Simulation summary

At the r²SCAN level, Ca2DyS3 (P-3m1) shows an E_form of -2.45 eV per atom.
At the PET-OMat-S (machine-learned potential) level, Cd5HgS2Te4 (P3m1, #156) shows an average volume per atom of 32.9 Å³ per atom.
As measured, CaCl2 (Pnnm) has a thermal conductivity of 0.04 W/(cm K). According to rev-vdW-DF2, CaCl2 (R-3m) (remark: doubtful: two programs disagree under rev-vdW-DF2) has a lattice thermal conductivity κ_⊥ (normal to c) at 300 K of 4.406 W/m-K and a κ_ph ∥ c at 300 K of 1.334 W/m-K.
At the r²SCAN level, TiAgGa (Amm2) shows an electron-phonon coupling parameter of 0.406 and an electron mean free path λ (300 K) of 4.489 nm.
According to MACE-MPA-0+D3(BJ) (machine-learned potential), ordered VI0.25Br1.75 (P3m1, #156) (remark: not the ground state) has an average volume per atom of 26.2 Å³ per atom.
At the HISS level, InSH (P-6m2) shows a calculated E_gap of 0.00 eV.
According to PBEsol, Bi2SnO5 (Cmc21) has a density ρ of 8.235 g/cc, a mean nearest-neighbor separation of 2.065 Å, a length of lattice vector a of 16.47 Å, a b lattice parameter of 5.552 Å, a c-axis lattice parameter of 5.438 Å and a mean distance between the tin site and the 4 closest atoms of 1.970 Å.
According to optB86b-vdW, MoN2 (P63/mmc) (+1.6% uniaxial strain along [1-100]) has a calculated E_gap of 1.03 eV.
At the HSE06+D3 level, ordered Si0.5Ge0.5Cl2 (Pmn21, #31) shows an average distance d_avg from Ge to the 2 nearest atoms of 2.145 Å.
At the rVV10 level, Ti2S2SeTe (P3m1, #156) shows a bulk modulus B_0 of 37 GPa.
At the AM05 level, Na6AsPS8 (Pm, #6) shows an average volume per atom of 27.2 Å³ per atom.
At the HSE06 level, TaCuCo4 (F-43m) shows a magnetic moment per atom of 1.04 μ_B/atom.
According to PBEsol, hafnium lead nitride (Hf2PbN) (P63/mmc, #194) has a near-Fermi-level density of states (DOS, window half-width ≈ 0.2 eV) of 0.402 states/eV per atom, a Voigt–Reuss–Hill shear modulus of 68.42 GPa, an E_Hill of 178.1 GPa, a stiffness matrix element C11 of 237.3 GPa, a stiffness matrix element C12 of 95.71 GPa and a stiffness matrix element C13 of 112.5 GPa.
At the BLYP level, manganese zirconium oxide (MnZrO3) (R-3, #148) (remark: doubtful: it includes the strain energy of another functional's geometry) shows an E_form of -2.76 eV per atom.
At the HSE06 level, CuAg3Ge2S4Te2 (P1) shows a calculated E_gap of 1.02 eV.
At the PBEsol level, intermetallic YZn2Al (R-3m, #166) shows a near-Fermi-level density of states (DOS, window half-width ≈ 0.2 eV) of 0.517 states/eV per atom, an average v_F of 6.070 10⁵ m/s, a Voigt–Reuss–Hill shear modulus of 41.07 GPa, an E_Hill of 104.5 GPa, a stiffness matrix element C11 of 160.3 GPa and a stiffness matrix element C12 of 45.85 GPa.
At the HSEsol level, intermetallic Nb5Cr (Cmmm, #65) shows a near-Fermi-level density of states (DOS, window half-width ≈ 0.4 eV) of 0.929 states/eV per atom and a maximum zone-centre vibrational frequency of the computational cell of 264.7 cm^-1.
According to PBEsol, PbIn4P4Se (R3m, #160) (in the CdIn4P4Se lattice) (remark: without LO-TO splitting) has a top zone-centre optical mode of 334 cm^-1.
According to LDA, intermetallic VFe3 (Pm-3m, #221) (remark: doubtful) has a magnetic moment per atom of 0.87 μ_B/atom.
At the HSE06 level, Al4CS4 (Cmc21, #36) shows an average volume per atom of 19.8 Å³ per atom.
According to PBEsol, CaC2N2Se2 (C2/c, #15) (+1.2% uniaxial strain parallel to [010]) has a lowest optical phonon frequency at Γ (imaginary shown as negative) of 38.96 cm^-1.
At the PBEsol level, ordered Ga0.2Al0.8N (Immm, #71) (+1.5% uniaxial strain parallel to [010]) shows an average volume per atom of 8.6 Å³ per atom.
At the PET-MAD-S 1.6+D3(BJ) (machine-learned potential) level, tin hafnium oxide (Sn3HfO8) (P-4m2, #115) (2.5 GPa) shows an average volume per atom of 13.5 Å³ per atom.
At the GW (G0W0 from r2SCAN) level, ordered Rb2Se0.5Te0.5 (P4/mmm, #123) shows a calculated E_gap of 3.45 eV.
At the r²SCAN level, CaPbCdO2I2 (Cm, #8) shows an average volume per atom of 25.0 Å³ per atom.
According to LDA, ordered Zr0.5Ti0.5N (Pmmn, #59) has a near-Fermi-level density of states (DOS, window half-width ≈ 0.2 eV) of 0.387 states/eV per atom.
According to r²SCAN, CoIrGe2 (Pmn21) (+2% uniaxial strain along [010]) (remark: without LO-TO splitting) has a top zone-centre optical mode of 286 cm^-1.
According to revTPSS, intermetallic Sr2CaAl3 (P4/mmm, #123) has a calculated E_gap of 0.00 eV.
According to PBEsol, cadmium magnesium telluride (Cd2Mg5Te7) (R3m, #160) has an E_form of -0.70 eV per atom.
Measurements on unstrained AlN (P63mc) find a volume of 10.43 Å³/atom (diffraction). At the PET-OMat-S (machine-learned potential) level, AlN (Fm-3m) (+1% biaxial strain in the (001) plane) shows an average volume per atom of 8.5 Å³ per atom.
According to SevenNet-l3i5 (machine-learned potential), tantalum gallium fluoride (TaGaF6) (Fm-3m, #225) has a Voigt–Reuss–Hill shear modulus of 5.56 GPa, an E_Hill of 15.81 GPa, a stiffness matrix element C11 of 62.28 GPa, a stiffness matrix element C12 of 19.58 GPa, a stiffness matrix element C44 of 1.17 GPa and a Poisson's ratio (Voigt–Reuss–Hill average) of 0.422.
According to LDA, cesium copper selenide (CsCuSe) (P21/m, #11) has an average volume per atom of 33.6 Å³ per atom.